First-principles data

r2SCAN, from the elastic constants run on GaTaO4 (gallium orthotantalate) in #109 finished: longitudinal sound velocity v_l (polycrystalline average) = 6.87 km s⁻¹, v_t (polycrystal) = 3.69 km s⁻¹, Debye temperature θ_D calculated from elastic constants = 545 K
r²SCAN run on MgLaNaTeO6 (010) surface in #7 finished: ionisation energy = 6.64 eV
r²SCAN run on Cu3Ti in #194 finished: D_calc = 7.77 g cm⁻³, energy relative to competing phases = 176 meV/atom, atomisation energy per atom = 4.02 eV/atom, N(E_F) = 0.38 per eV per atom
r²SCAN run on Mg11Zn4TiS16 in I-42m (remark: the magnetic order is undecided) finished: net magnetization = 0.06 μB/atom
HSE06 run on LiCaAlN2 in P-1 finished: calculated energy gap = 3.75 eV
r2SCAN+U (on a learned potential's structures, which DFT didn't relax again where its forces were small, with any size correction from that potential's own relaxations) run on NiMg5O6 in #38, ion: O, by: vacancy, directions: 1 (remark: here with no correction for the supercell's size) finished: diffusion barrier of oxygen vacancies along the easiest route = 1.81 eV
B3LYP run on CaMnSiO5 in C2/c finished: net magnetization = 0.00 μB/atom
r2SCAN+rVV10 run on Bi3Sr4F17 in #148 finished: net magnetization = 0.00 μB/atom
r2SCAN+U run on Sc2MnO4 in #227 finished: B_0 = 157 GPa
r2SCAN+rVV10 run on AlGaMo in #63 finished: B_0 = 163 GPa
r2SCAN+rVV10 run on Li3BiMg2O6 in C2/m, (001) surface finished: surface energy γ = 1.10 J/m²
a fit to the RPA's screening (on r2SCAN's bands) run on ScBiY2O6 in #148 finished: inverse range of the dielectric screening = 1.38 Å⁻¹
r²SCAN run on BiRh2Y5 in #140 finished: formation energy per atom = -0.77 eV/atom
r²SCAN run on Co4YSi in #65 finished: maximum local magnetic moment = 1.85 μB, magnetisation μ_0M = 0.00 T, absolute DOS spin polarization at E_F = 0.00 %, energy of the lowest non-ferromagnetic order relative to the ferromagnetic state = -6 meV per magnetic atom [measured: Co4YSi (hexagonal CaCu5-type, P6/mmm): ordered moment 0.56 μB (for Co, 5 K, powder neutron diffraction), saturation moment per atom 0.4483 μB (powder, 5 K, SQUID magnetisation)]
r²SCAN run on W7HgSi14N28 in #174 finished: formation energy per atom = -1.07 eV/atom
r²SCAN run on Al2GaMn (112) surface in #139 finished: work function φ = 4.26 eV